Ag2RuSc3 (space group P4/mmm), on the lattice of Sc3RuPt2 / DFT-PBEsol / resistivity times mean free path, ρλ (along c) 8.705 10⁻¹⁶ Ω m²
HfTiNbGa (space group P4mm) / DFT-HSE06 / lowest optical phonon at the zone centre (negative if imaginary) 126.7 cm⁻¹
SnZn2In (space group Fm-3m) / PET-OMAD-S (machine-learned potential) (remark: without LO-TO splitting) / top optical phonon 101 cm⁻¹
CuCo4Zr5 (space group P4/mmm) / SG4 / density of states within about 0.2 eV of the Fermi level 1.109 states/eV per atom / shear modulus (Hill average) 39.47 GPa / Young's modulus (Hill average) 109.2 GPa / elastic constant C11 209.6 GPa / elastic constant C12 140.3 GPa / elastic constant C13 120.8 GPa
Ti (space group P6/mmm), +2.4% uniaxial strain along [1-100], other dimensions held / DFT-HSE06 / lowest optical phonon at the zone centre (negative if imaginary) 52.06 cm⁻¹
Al2GaYN4 (space group P-42m), on the lattice of InGaAl2N4 / DFT-HSE06 / theoretical smallest direct gap 4.175 eV
RhAu (space group P-6m2), on the lattice of IrRh / HISS / net moment 0.63 μB per atom
Ga2Al3PAs4 (space group Imm2) / GFN1-xTB (tight binding) / shear modulus (Hill average) 30.72 GPa / Young's modulus (Hill average) 79.46 GPa / Poisson's ratio (Hill average) 0.293 / Vickers hardness (empirical estimate) 4.638 GPa / longitudinal speed of sound in a polycrystal 5.065 km/s / transverse speed of sound in a polycrystal 2.739 km/s
Cu3IrMg2 (space group R-3m) / BEEF-vdW / volume 15.2 Å³ per atom
Ruddlesden-Popper Zn2K3F7, +0.8% biaxial strain in the (100) plane / DFT-PBEsol (remark: without LO-TO splitting) / top optical phonon 421 cm⁻¹
Zr3HfP2 (space group I4mm), on the lattice of HfTi3P2 / r2SCAN+SOC / density of states within about 0.2 eV of the Fermi level 0.430 states/eV per atom
Sc3InO (space group Pm-3m) / WC / energy of formation -1.59 eV per atom
SnY2CaO6 (space group R3) / DFT-PBEsol / volume 13.7 Å³ per atom
SnZnAg2S3Se (space group Cm) / evGW0@r2SCAN / theoretical band gap 1.16 eV
MoAu5 (space group Cmmm) / DFT-PBEsol (remark: not the ground state) / energy of formation 0.25 eV per atom
PtRbCsH2 (space group R3m) / SevenNet-l3i5 (machine-learned potential) (remark: doubtful: it relaxed to a cell whose proportions differ from the given one's by over 8%) / energy of formation -0.32 eV per atom
NbAs (space group I41md), -1.2% biaxial strain in the (100) plane / SOGGA11 / energy relative to the unstrained cell 4.477 meV/atom / mean in-plane stress, positive in tension -2.965 GPa
CdSrO2 (space group P3121) / DFT-PBEsol / volume 17.6 Å³ per atom
ε-FeSi (space group P213), +2% biaxial strain in the (001) plane / PET-MAD-S 1.6 (machine-learned potential) / volume 11.0 Å³ per atom
pyrochlore cadmium pyroantimonate / DFT-PBEsol (remark: doubtful) / mean electronic relative permittivity 4.884 / long-wavelength refractive index (mean over directions) 2.210
PdTa (space group P4/mmm) / DFT-HSE06 / elastic constant C13 150.5 GPa / elastic constant C33 366.0 GPa / elastic constant C44 120.7 GPa / Poisson's ratio (Hill average) 0.344 / longitudinal speed of sound in a polycrystal 4.676 km/s / transverse speed of sound in a polycrystal 2.283 km/s
W2Cr (space group C2/m) / DFT-HSE06 / volume 14.4 Å³ per atom
CrO2 (space group R3m) / r2SCAN+D3(BJ) / volume 9.5 Å³ per atom [observed: CrO2 (P42/mnm): volume 9.50 Å³/atom (diffraction)]
CdNi6Ta (space group P4/mmm) / MACE-MPA-0 (machine-learned potential) / elastic constant C44 102.2 GPa / Poisson's ratio (Hill average) 0.292 / longitudinal speed of sound in a polycrystal 5.257 km/s / transverse speed of sound in a polycrystal 2.848 km/s / elastic Debye temperature 405.7 K
FrLuO2 (space group P63/mmc) / DFT-PBEsol / hole mass (harmonic mean over directions) 0.783 m_e / shear modulus (Hill average) 46.48 GPa / Young's modulus (Hill average) 119.3 GPa / elastic constant C11 204.2 GPa / elastic constant C12 59.23 GPa
WMoO6 (space group P4/n) / PET-MAD-S 1.6 (machine-learned potential) / lowest optical phonon at the zone centre (negative if imaginary) -142.0 cm⁻¹
TbSBr (space group P4/nmm) / DFT-PBEsol / density 6.627 g/cm³ / mean distance to the nearest neighbour 2.765 Å / lattice constant a 4.279 Å / lattice constant c 7.415 Å / mean distance from the Br site to its 8 nearest neighbours 3.003 Å [observed: TbSBr (monoclinic, P21/c): density 5.79 g/cm³ (X-ray density)]
Ga5Al2SbAs6 (space group R3m) / HISS+SOC / theoretical band gap 0.70 eV
niobium monoxide (space group R-3m) / r2SCAN+SOC / density of states within about 0.2 eV of the Fermi level 0.436 states/eV per atom / mean Fermi velocity 7.603 10⁵ m/s
MgCdB4C4 (space group P2/m) / DFT-PBEsol (remark: doubtful) / hole mass (harmonic mean over directions) 0.941 m_e
Ga3Rh2Ru (space group P4/mmm) / PET-OMat-S (machine-learned potential) (remark: without LO-TO splitting) / top optical phonon 237 cm⁻¹
InB4N3P2 (space group Cm) / DFT-PBEsol / energy of formation -0.38 eV per atom